Calculated properties

- MgZnO2 (I-42d), under +0.75% of biaxial strain in the (001) plane: SCAN computed largest E$_g$ near the Fermi energy 2.449 eV, computed ε(lowest unoccupied) − ε(highest occupied) 2.449 eV; vs measured: MgZnO2 (alloy, P63mc): band gap = 4.5 eV (film)